Computed values

ordered Sn0.75Ge0.25O2 (space group No. 10), bismuth dopant on a tin site (Bi(Sn)) (site 2 of 2), 1-in-6 replacement
functional: PBEsol
remark: doubtful
net spin moment of the cell: 0.124 μB
largest spin moment on one atom: 0.028 μB

NaLaO2 (space group No. 141), cadmium dopant on a sodium site (Cd(Na)), 1-in-8 replacement
functional: r2SCAN
calculated widest gap near the Fermi level: 2.127 eV
calculated gap between filled and empty levels: 0.000 eV

AlH3(11-20) surface (space group No. 167), 4.5-Å-thick slab
functional: HSE06@PBE
calculated smallest direct gap: 4.190 eV
experimental value: bulk AlH3 (R-3c): optical gap = 3.72 eV (powder, UV-vis diffuse reflectance absorption edge)

Al3PAs2 (space group No. 8)
functional: r2SCAN
formation energy: -0.67 eV/atom

ordered In0.25Ga0.75S (space group No. 156), bromine dopant on a sulfur site (Br(S)) (site 3 of 4), 1-in-16 replacement
functional: HSE06
remark: doubtful
net spin moment of the cell: 0.497 μB
largest spin moment on one atom: 0.032 μB

delafossite PdCoO2
functional: PBEsol
remark: doubtful
density of states within about 0.2 eV of the Fermi level: 0.266 states/eV per atom

Co2PtCu (space group No. 47)
functional: PBEsol
volume: 12.0 Å³/atom

Cd3SSe2 (space group No. 156)
functional: PBEsol
lattice constant a: 4.248 Å
lattice constant c: 20.79 Å